When galena (PbS) [Fm-3m] (at 2 GPa) is calculated with MACE-MPA-0 (machine-learned potential), the volume is 26.3 A^3/atom. When PbS (Fm-3m) at ambient pressure is measured, the volume is 26.06 Å³/atom (250 K, diffraction).
When L12 Fe3Ge is calculated with LDA, the volume is 11.2 A^3/atom. In experiments on Fe3Ge (P63/mmc), the volume is 12.21 Å³/atom (diffraction).
We ran PBE on AuCu2Sn [Amm2] ((001)-plane biaxial strain: -1%) and found that its volume is 16.5 A^3/atom.
We ran PBE+D3(BJ) on Zr2Sn2SSe7 [Cm] and found that its volume is 24.8 A^3/atom.
When ordered Ge0.9375Si0.0625 [Pm] (uniaxial strain ∥ [010]: -1.5%) is calculated with MACE-MPA-0 (machine-learned potential), the volume is 23.1 A^3/atom.
We ran AM05 on nickel monoxide [R-3m] and found that its volume is 8.7 A^3/atom. In the lab, NiO (Fm-3m) shows a volume of 9.11 Å³/atom (diffraction).
When Al2NP [R3m] (uniaxial strain ∥ [11-20]: -0.5%) is calculated with PBE+D3, the volume is 15.0 A^3/atom.
When In4Ga3BN8 [Pm] is calculated with PET-OMat-S (machine-learned potential), the volume is 13.0 A^3/atom.
We ran PBEsol on ordered Hf0.5Ti0.5Ge [Pmma] ((001)-plane biaxial strain: +2.4%) and found that its volume is 17.1 A^3/atom.
When ordered AlP0.25As0.75 [Pmm2] ((001)-plane biaxial strain: -1.6%) is calculated with SevenNet-l3i5 (machine-learned potential), the volume is 22.4 A^3/atom.
When TiPtCuAl3 [Amm2] (P = 6 GPa) is calculated with r²SCAN, the volume is 13.9 A^3/atom.
When BaCaHf2O6 [Fm-3m] is calculated with PBEsol+U, the volume is 14.0 A^3/atom.
When Cd2ZnS2Se [I-4m2] is calculated with r²SCAN, the volume is 24.2 A^3/atom.
When MgO [Fm-3m] (+1.2% biaxial strain in the (001) plane) is calculated with PET-OMAD-S+D3(BJ) (machine-learned potential), the volume is 9.3 A^3/atom. Experiment gives unstrained MgO (Fm-3m) a volume of 9.34 Å³/atom (diffraction).
We ran PBEsol on Mn3IrN [Pm-3m] ((001)-plane biaxial strain: -0.5%) (remark: doubtful) and found that its volume is 10.2 A^3/atom. When unstrained Mn3IrN (Pm-3m) is measured, the volume is 11.98 Å³/atom (diffraction).
When Li2Ga5 [P4/mbm] is calculated with PBEsol, the volume is 16.4 A^3/atom.